DFT (PBEsol) run on alpha-ZrSi in Pnma, (010) surface, 3.8 Å film finished: work function φ = 3.94 eV
DFT (PBEsol) run on graphite (carbon) in P6₃/mmc, 2D sheet, number of layers: 1 (remark: doubtful) finished: work function φ = 4.34 eV; vs experimental value: C (P63/mmc): work function = 4.8 eV (film, 7 layers, Kelvin probe force microscopy in ultra-high vacuum)
DFT (PBEsol) run on (100)-oriented PtTiSiGe surface in Pmn2₁, film 7.2 angstroms in thickness finished: work function φ = 4.49 eV
r2SCAN+rVV10 run on PtTe in R-3m, sheet, 3 layers finished: work function φ = 4.76 eV
DFT (PBE) run on (10-10)-oriented CoTiSi surface in P-62m, film 20.6 angstroms in thickness finished: work function φ = 3.81 eV
DFT (PBE) run on Ti2Sn2Te3SSe4, sheet (remark: doubtful: the cells may differ in a second way, such as a distortion that only some of them made, so their differences needn't come from the stated change) finished: work function φ = 5.10 eV
revPBE+D3 run on ordered AlTe₀.₅Se₀.₅, Sn-on-Al substitution (Sn_Al) (next to 1 Al and 3 Te) in a sheet, 1 of 18 replaced (remark: doubtful) finished: work function φ = 3.58 eV
PW91 run on (11-20)-oriented ordered FeSe₀.₅Te₀.₅ surface in P-6m2, film 3.9 angstroms in thickness (remark: doubtful) finished: work function φ = 4.40 eV
DFT (PBEsol) run on TiNbN2 in I41/amd, (001) surface, 8.6 Å film finished: work function φ = 2.95 eV
DFT (r2SCAN) run on (010)-oriented NiPtGeSi surface in P2₁/m, film 3.6 angstroms in thickness finished: work function φ = 4.67 eV
DFT (r2SCAN) run on (001)-oriented NiCoSi₄ surface in C2/m, film 19.3 angstroms in thickness finished: work function φ = 5.12 eV
DFT (LDA) run on (0001)-oriented Sn₂Li₅ surface in R-3m, film 13.2 angstroms in thickness finished: work function φ = 3.42 eV